Within MACE-MPA-0+D3(BJ) (machine-learned potential), Ga2TeSe (R3m) ((0001) in-plane biaxial strain of -2.25%) is found to have a volume of 26.2 Å³/atom.
ZrHfO4 (Cmmm) was studied in DFT-PBE, where its calculated smallest direct gap equals 3.588 eV.
Within EAM (force field), CoAl3 (Pm-3m) (uniaxial [111] strain of +2.4%) is found to have a lowest optical phonon at the zone centre (negative if imaginary) of -60.15 cm⁻¹.
wolframite-type NiWO4 ((001) in-plane biaxial strain of -0.75%) was studied in DFT-PBE (remark: doubtful), where its hole mass (harmonic mean over directions) equals 1.726 m_e.
Within rev-vdW-DF2, S (Pnnm) is found to have a volume of 25.3 Å³/atom. In experiments on it, the volume is 26.05 Å³/atom (diffraction).
Within DFT-PBEsol, Ge3Si (P3m1) (+1.2% uniaxial strain along [11-20]) is found to have a lattice constant a of 3.961 Å, a lattice constant c of 19.56 Å, a density of 4.575 g/cm³, a mean distance to the nearest neighbour of 2.426 Å, a shortest distance from Ge to its first shell of neighbours of 2.419 Å and a longest distance from Ge to its first shell of neighbours of 2.473 Å.
CuInI4 (P-3m1) ((0001) in-plane biaxial strain of -2.4%) was studied in PBE+D3(BJ), where its lattice constant a equals 3.992 Å, its lattice constant c equals 26.74 Å, its density equals 6.175 g/cm³, its mean distance to the nearest neighbour equals 2.913 Å, its shortest distance from Cu to its first shell of neighbours equals 2.778 Å and its longest distance from Cu to its first shell of neighbours equals 2.781 Å.
Within PET-OMat-S (machine-learned potential), Fe2CoPd (Cmmm) ((010) in-plane biaxial strain of +2%) is found to have an energy relative to the unstrained cell of 2.420 meV/atom and a mean in-plane stress, positive in tension of 1.446 GPa.
Within PET-OMat-S+D3(BJ) (machine-learned potential), Hg5S3SeTe (Imm2) (remark: without LO-TO splitting) is found to have a highest zone-center phonon of 247 cm-1.
Fe2IrPd (P4/mmm) ((001) in-plane biaxial strain of +1.6%) was studied in RPBE (remark: doubtful: the average over energy may be far from the value at the Fermi level itself, and can even change the other way), where its density of states within about 0.4 eV of the Fermi level equals 0.751 states/eV per atom.
Within DFT-PBE, MnSe (P63/mmc) (remark: not the ground state) is found to have a magnetic moment of 2.17 μB/atom.
PbSn4Te5 (I4/mmm) was studied in DFT-PBEsol (remark: doubtful: the gap is so narrow that the bands may be crossed or inverted), where its calculated smallest direct gap equals 0.088 eV.
Within MACE-MPA-0 (machine-learned potential), SnSi2Ge3 (Imm2) ((001) in-plane biaxial strain of -2.4%) is found to have a lowest optical phonon at the zone centre (negative if imaginary) of 73.83 cm⁻¹.
Within GW (G₀W₀@PBE), cubic SrTiO3 (Pm-3m) (-3.6% biaxial strain in the (110) plane, other dimensions held) is found to have a calculated smallest direct gap of 3.562 eV. As measured, unstrained SrTiO3 (Pm-3m) has a smallest direct gap of 3.74 eV (photoelectrolysis quantum efficiency).
Na2PtO2 (Immm) ((001) in-plane biaxial strain of +2.4%, no out-of-plane cell relaxation) was studied in DFT-PBE (remark: without LO-TO splitting), where its highest zone-center phonon equals 516 cm-1.
A sheet of Ga2Ge2S5 (on the lattice of Sc2Ge2S5) was studied in vdW-DF, where its electron affinity equals 5.55 eV.